Calculated properties

## tetragonal HfTi₂Sb (P4/mmm)
r2SCAN results
ρ(300 K): 66.4 uOhm cm

## orthorhombic Ga₂InAuBa (Imm2), using the BaZnInGa₂ cell parameters
r2SCAN results
ρ(300 K): 19.8 uOhm cm

## rhombohedral Al₂AgBa (R3̄m)
PBEsol results
ρ(300 K): 36.1 uOhm cm

## Ru2PtNi (Cmmm), +1.6% biaxial strain in the (100) plane
r2SCAN results
ρ(300 K): 16.1 uOhm cm

## orthorhombic AuLa₂Ge (Amm2)
r2SCAN results
ρ(300 K): 95.2 uOhm cm

## Zr2O (P-31m)
PBEsol results
ρ(300 K): 48.6 uOhm cm

## rhombohedral Ir₃Ca₂Si (R3̄m)
PBEsol results
ρ(300 K): 70.0 uOhm cm

## trigonal Al₁₀TiW (P312)
r2SCAN results
ρ(300 K): 56.0 uOhm cm

## hexagonal Ti₃Y (P6₃/mmc), using the YZr₃ cell parameters
r2SCAN results
remark: doubtful
ρ(300 K): 160.7 uOhm cm

## tetragonal AlZnCuPd (P4mm)
PBEsol results
ρ(300 K): 6.9 uOhm cm

## cubic CuMoZrHf (F4̄3m)
PBEsol results
ρ(300 K): 18.0 uOhm cm

## orthorhombic WTiSi₂ (Pmn2₁)
r2SCAN results
ρ(300 K): 69.8 uOhm cm

## orthorhombic Ag₃Mg₅ (Cmmm)
PBEsol results
ρ(300 K): 5.1 uOhm cm

## monoclinic Al₂MoW (Pm), using the WMoNi₂ cell parameters
PBEsol results
ρ(300 K): 12.4 uOhm cm

## tetragonal In₂Au (P4/mmm)
r2SCAN results
ρ(300 K): 19.7 uOhm cm
experiment: In2Au (Fm-3m): resistivity 8 μΩ cm (295 K, quoted from Jan et al.)

## tetragonal Ti₂As₃S (P4mm)
PBEsol results
ρ(300 K): 45.3 uOhm cm

## trigonal ZrHf₃C₂S₂ (P3m1)
r2SCAN results
ρ(300 K): 15.2 uOhm cm

## rhombohedral Nb₆CN₅ (R32)
PBEsol results
ρ(300 K): 19.8 uOhm cm

## tetragonal CuIr₂Mo (P4/mmm)
PBEsol results
ρ(300 K): 13.5 uOhm cm

## Zr2CN (Pmma)
r2SCAN results
ρ(300 K): 43.0 uOhm cm

## orthorhombic SnTi₃ (Pmmn)
PBEsol results
ρ(300 K): 114.3 uOhm cm

## rhombohedral CoPtO₂ (R3̄m), +4.5% shear, axes [11̄00] and [112̄0]
PBEsol results
ρ(300 K): 4.0 uOhm cm
experiment: unstrained CoPtO2 (delafossite, R-3m): resistivity 2.1 μΩ cm (single crystal, in the basal plane, 295 K, four-probe a.c. transport)

## orthorhombic PtLu (Cmcm), using the YPt cell parameters
PBEsol results
ρ(300 K): 16.3 uOhm cm

## tetragonal NbTaTi₂C₄ (P4mm)
PBEsol results
ρ(300 K): 18.0 uOhm cm